formula, symmetry, case, lab value, functional, remark, theoretical band gap [eV]
Br2I2La3O4Y, I4mm, -, -, DFT-LDA, -, 3.22
BaCu2S2, I41/amd, -1% biaxial strain in the (001) plane, "unstrained BaCu2S2 (α, Pnma): band gap 2.3 eV", HSE06 hybrid DFT, -, 2.70
Br5Na2Ni, I4mm, -, -, PBEsol+SOC, doubtful: the gap is so narrow that the bands may be crossed or inverted, 0.11
ScMoN3, Ama2, "+4.5% biaxial strain in the (100) plane, other dimensions held", -, DFT-LDA, -, 0.72
Ga2Al3N5, R3m, at 6 GPa, "Ga2Al3N5 (alloy, P63mc): band gap 5.0 eV (film, 10 K, band-edge photoluminescence peak)", HSE06 hybrid DFT, -, 4.31
AgAlSe2, P-4m2, -, "AgAlSe2 (chalcopyrite, I-42d): band gap 2.55 eV", B1WC, -, 1.75
Ruddlesden-Popper Fe2O6Sr3, I4/mmm, -, -, HSE06 hybrid DFT, not the ground state; doubtful, 1.26
CuC4N2H4Cl2, C2/m, at 6 GPa, -, r2SCANh, -, 2.08
GaSb, R-3m, under uniaxial strain of +2% in the [0001] direction, "unstrained GaSb (phase not stated): band gap 0.7 eV (direct, Γ15v-Γ1c transition)", r2SCAN meta-GGA, doubtful: the gap is so narrow that the bands may be crossed or inverted, 0.10
diamond-cubic Ge, -, at p = 1 GPa, -, HSE06 hybrid DFT, -, 0.82
MgCdZn3Se5, R3m, -, -, GW (G0W0 from PBE), -, 2.03
CaCsF4Tl, I4mm, -, -, GW (G0W0 from PBEsol), -, 6.87
Al2Ir6Zn3Zr, Immm, -, -, r2SCAN+SOC, -, 0.00
Cd2Pd2Sc, C2/m, -, -, BEEF-vdW, -, 0.00
AlC3W8, P422, -, -, rev-vdW-DF2, -, 0.00
Ba4MgSe5, R-3m, -, -, HSE06 hybrid DFT, -, 2.64
Br4Cl2InRbSn, C2, -, -, DFT (PBEsol), -, 2.07
K2AuCuTe2, C2/m, -, -, HSE06 hybrid DFT, -, 2.10
BaIn3Zn, I-4m2, -, -, OFR2, -, 0.00
BaF6Zr, Fm-3m, with the lattice vectors of SrZrF6, -, GW (G0W0 from r2SCAN), -, 10.69
CCu2Sc2, R-3m, with the lattice vectors of Sc2Ag2C, -, r2SCAN meta-GGA, -, 0.00
O2SSe5Si4, C2, -, -, HSE06 hybrid DFT, -, 3.54
L10 VIr, P4/mmm, -, -, PBEsol+DMFT, -, 0.00
AlPt2, Cmc21, with the lattice vectors of Ni2Al, -, r2SCAN meta-GGA, -, 0.00
CSi2Sn5, Cmm2, -, -, HSEsol, -, 0.00
RbIn2, Imma, on the lattice of CsIn2, -, HSE06 hybrid DFT, -, 0.00
AuBa2Ca, P4/mmm, -, -, HSE06 hybrid DFT, -, 0.00
Cl4HfZr, Pm, -, -, optB88-vdW, -, 0.81
CuO4Sr2Zn, P4/mmm, -1% equibiaxial strain in (001), -, HSE06 hybrid DFT, -, 0.00
NbW4Mo, C2/m, at 4 GPa, -, r2SCAN meta-GGA, -, 0.00
CuPPtS2, Cmc21, -, -, AM05, -, 0.00
AsBIn3P3, R3m, -, -, r2SCAN+D3(BJ)-ATM, -, 0.00